Ni5O6 (C2/m) by r2SCAN+U, for its lowest face → surface energy 0.91 J/m², ionisation energy of the face 5.58 eV
ScMo<sub>2</sub>O<sub>6</sub> (scandium molybdenum oxide) (P2<sub>1</sub>/c) by HSE06 → electronic permittivity 7.69, lowest optical vibration at Γ 133 cm⁻¹, highest vibration at Γ, with the longitudinal shift 822 cm⁻¹
Ba<sub>2</sub>GeSb<sub>2</sub> (P2<sub>1</sub>/c) by r2SCAN+rVV10 → shear modulus 20 GPa, Young's modulus 51 GPa
Mn-Pd-Bi compound MnPd<sub>6</sub>Bi (P4/mmm) by r2SCAN (remark: the magnetic order is undecided) → largest atomic moment 4.25 μB, magnetisation 0.44 T, size of the spin polarisation at Fermi level 19 %, lead of parallel spins over the best other order 0.0 meV per magnetic atom
MgZr<sub>2</sub>S<sub>4</sub> (magnesium zirconium sulfide) (Cmmm) by r2SCAN → shear modulus 60 GPa, Young's modulus 150 GPa
Zr-Ta-Co compound ZrTaCo<sub>4</sub> (F-43m), (331) slab by r2SCAN → surface energy 2.57 J/m²
Ti<sub>4</sub>Hg<sub>2</sub>N (titanium mercury nitride) (Fd-3m) by r2SCAN+rVV10 → density 9.30 g/cm³, energy above competing phases 210 meV/atom, cohesive energy 4.27 eV/atom, states at Fermi level 0.62 per eV per atom
Ba<sub>2</sub>RuO<sub>3</sub> (barium ruthenium oxide) (Immm) by r2SCAN+rVV10 → energy of formation -2.23 eV per atom
HfNbGaC (hafnium niobium gallium carbide) (P-3m1) by r2SCAN → shear modulus 115 GPa, Young's modulus 280 GPa
BaTi2O5 (Pnma), (100) surface by r2SCAN → ionization potential 4.94 eV
Li-Mg compound Li<sub>4</sub>Mg (R-3m), (0001) slab by r2SCAN → surface energy 0.51 J/m²
LaGaTe<sub>2</sub> (lanthanum gallium telluride) (P2<sub>1</sub>/m), (101) slab by r2SCAN → surface energy 0.42 J/m²
Al<sub>7</sub>GaGe<sub>8</sub>O<sub>28</sub> (P1) by HSE06 → calculated band gap with spin-orbit coupling 5.47 eV, density 4.19 g/cm³, energy above competing phases 13 meV/atom
Hf<sub>3</sub>Ge<sub>2</sub> (hafnium germanide) (P4/mbm), (301) slab by r2SCAN → surface energy 2.07 J/m²
A15 SnNb<sub>3</sub> (Pm-3n) by LDA → density 9.27 g/cm³, energy above competing phases -63 meV/atom, states at Fermi level 1.82 per eV per atom [experiment: density 8.95 g/cm³ (Cr3Si type)]
NaRuAs (P4/nmm) by r2SCAN → net moment 0.00 μB per atom
Zr<sub>2</sub>TcSi<sub>2</sub> (zirconium technetium silicide) (P4/mbm), (111) slab by r2SCAN → work function 4.19 eV
OsB (osmium boride) (P-6m2) by r2SCAN → density 16.18 g/cm³, energy above competing phases -16 meV/atom, cohesive energy 7.36 eV/atom, states at Fermi level 0.24 per eV per atom
ZrAsTe (P4/nmm), (001) slab by r2SCAN+rVV10 → surface energy 0.25 J/m²
cubic BaSnO3 (Pm-3m) by AFQMC on the volume (with the RPA's size correction) → volume by AFQMC 13.91 Å³ per atom, correction by AFQMC to the volume -0.4 %, bulk modulus by AFQMC 163 GPa [experiment: volume 13.87 Å³/atom (diffraction), bulk modulus 145.87 GPa (ceramic, 298 K, 95% dense, derived from measured E and G)]
MnPd5Si (P4/mmm) by r2SCAN+rVV10 (remark: the magnetic order is undecided) → net moment 0.00 μB per atom
NiBe<sub>7</sub>Ag<sub>16</sub>Ge<sub>8</sub>S<sub>32</sub> (C2) by r2SCAN (remark: the magnetic order is undecided) → net moment 0.03 μB per atom
Hf2Zr3N4 (C2/m), (001) surface, slab: large by r2SCAN → adsorption energy of H by r2SCAN -1.40 eV
Nd2GeS (C2/c) by r2SCAN → shear modulus 45 GPa, Young's modulus 112 GPa